| formula | space group | functional | remark | highest-frequency Γ mode without LO–TO splitting [cm^-1] | measured |
|---|---|---|---|---|---|
| TmPO4 | I41/amd | revPBE+D3 | without LO-TO splitting | 1038 | highest zone-centre phonon = 1061 cm⁻¹ (295 K, micro-Raman) |
| zinc-blende BP | - | rVV10 | without LO-TO splitting | 792 | highest zone-centre phonon = 794 cm⁻¹ (zinc blende, 300 K, Raman scattering) |